First-principles data

crystal & space group & case & functional & result & expt. \\
\hline
cubic Rb$_3$SF & Pm-3m & - & DSH & calculated E$_g$ (direct) 4.196 eV; optical transition energy (median) 8.617 eV & - \\
Ti4Mo3 & Cm & -1% biaxial strain in the (010) plane & PBEsol+DMFT & largest long-lived d-shell local moment in the paramagnetic state 0.174 μ_B; instantaneous d-shell moment (maximum over sites) 1.756 μ_B; ratio of the quasiparticle effective mass to the band mass 1.156 & - \\
trigonal NaLiZnTe$_2$ & P3m1 & ε$_{biax}$ = +1.5% in the (0001) plane & GGA-PBEsol & directional harmonic mean hole mass ⟨1/m$_h$*⟩⁻¹ 0.349 m_e; total energy per atom referenced to zero strain 2.161 meV per atom; half-trace of the in-plane stress tensor (compression negative) 0.980 GPa & - \\
monoclinic CaIn$_4$As$_2$ & C2/m & - & GGA-PBEsol & E$_{form}$ -0.28 eV per atom & - \\
monoclinic La$_4$N$_2$O$_3$ & C2/m & ε$_{biax}$ = +2.4% in the (001) plane & HSE & calculated E$_g$ (direct) 2.923 eV; total energy per atom referenced to zero strain 9.338 meV per atom; half-trace of the in-plane stress tensor (compression negative) 3.253 GPa & - \\
MgIn2S3 & P-3m1 & - & r²SCAN & average DOS within approximately ±0.2 eV of the Fermi level 0.366 states/eV per atom; modulus of rigidity (Hill average) 27.96 GPa; aggregate Young's modulus Y (VRH) 73.75 GPa; elastic modulus C$_{11}$ 104.7 GPa; elastic modulus C$_{12}$ 44.16 GPa; elastic modulus C$_{13}$ 50.99 GPa & - \\
TaPd & P4/nmm & - & SCAN & average DOS within approximately ±0.2 eV of the Fermi level 0.493 states/eV per atom; Fermi-surface average of v$_F$ 4.985 10⁵ m/s & - \\
stannite Cu$_2$HgSnSe$_4$ & I-42m & ε$_{biax}$ = -1% in the (001) plane & PET-OMat-S (machine-learned potential) & total energy per atom referenced to zero strain 0.764 meV per atom; half-trace of the in-plane stress tensor (compression negative) -0.510 GPa & - \\
monoclinic silicon ditelluride (SiTe$_2$) & P2$_1$/c & - & HSE & calculated band gap 1.60 eV & - \\
monoclinic K$_4$CdZnSn$_2$ & C2/m & - & MACE-MPA-0 (machine-learned potential) & K$_0$ 13 GPa & - \\
cubic SrCu$_3$Ge$_4$O$_{12}$ & Im-3 & in the SrCu$_3$Sn$_4$O$_{12}$ lattice & vdW-DF2 & calculated band gap 0.00 eV & - \\
cubic PbTi$_2$SnO$_6$ & Fm-3m & under an applied pressure of 8 GPa & HSE & a-axis length 7.731 Å; calculated density 7.441 g/cc; average nearest-neighbor distance 2.093 Å; shortest center-to-vertex distance in the O coordination polyhedron 1.933 Å; maximum first-shell O–neighbour separation r$_{max}$ 1.933 Å; (V − V$_0$)/V$_0$ -3.678 % & - \\
6H-zinc monosulfide & P6$_3$mc & under uniaxial strain of -3% in the [11-20] direction & GGA-PBEsol & volume 19.0 Å³/atom & unstrained ZnS (16-layer polytype, P63mc): volume 19.78 Å³/atom (diffraction) \\
orthorhombic Mn$_3$Co$_4$Al & Cmmm & ε$_{biax}$ = +2.25% in the (001) plane & r²SCAN & average DOS within approximately ±0.2 eV of the Fermi level 0.617 states/eV per atom; spin polarization P close to the Fermi level 66.95 %; highest spin magnetic moment among all atomic sites 3.013 μ_B & - \\
Mg4Rh2NiAu & R-3m & - & DFT-LDA & calculated band gap 0.00 eV & - \\
rhombohedral Sc$_2$InO & R-3m & - & GGA-PBEsol & volume 16.4 Å³/atom & - \\